Computed values

According to r2SCAN meta-GGA, face-centered cubic Pd(111) surface (film thickness 15.9 Å) has a workfunction of 5.22 eV. Experiment gives it a work function of 5.55 eV ((111) face).
According to DFT (PBEsol), delta-TiH₂(111) surface (Fm3̄m) (film thickness 12.8 Å) has a workfunction of 4.25 eV.
According to SCAN, Sc(111) surface (Fm3̄m) (film thickness 8.1 Å) has a workfunction of 3.79 eV. In experiments on Sc (hcp, P63/mmc), the work function is 3.5 eV.
At the DFT (PBE) level, Ge1 Ni2 Si1(010) surface (P2₁/m) (film thickness 3.4 Å) shows a workfunction of 4.31 eV.
According to DFT (PBE), L10 NiMn(110) surface (P4/mmm) (film thickness 8.2 Å) has a workfunction of 4.53 eV.
According to DFT (PBE), a (100) film of SnSi (about 11 Å thick, with In for the outermost Si) has a workfunction of 3.88 eV.
At the vdW-DF-C09 level, L10 NiPt(110) surface (film thickness 5.7 Å) shows a workfunction of 5.20 eV.
According to DFT (PBE), Ta1 W1(010) surface (Cmmm) (film thickness 13.8 Å) has a workfunction of 4.75 eV.
At the DFT (PBEsol) level, Fe2 Pd1 Pt1(100) surface (I4/mmm) (film thickness 5.7 Å) shows a workfunction of 4.91 eV.
At the DFT (PBE) level, Co2 Ni1 Si6(100) surface (I4/mmm) (film thickness 5.7 Å) shows a workfunction of 4.86 eV.
According to DFT (PBEsol), Ge1 Ni1 Pd1 Si1(110) surface (Pmm2) (film thickness 4.6 Å) has a workfunction of 4.78 eV.
At the r2SCAN meta-GGA level, Al1 Ru2 Ta1(110) surface (P4/mmm) (film thickness 4.4 Å) shows a workfunction of 4.67 eV.